First-principles data

rhombohedral graphite (C) (R-3m) by r2SCAN+rVV10 => average volume per atom 8.7 Å3/atom [observed: volume = 8.74 Å³/atom (diffraction)]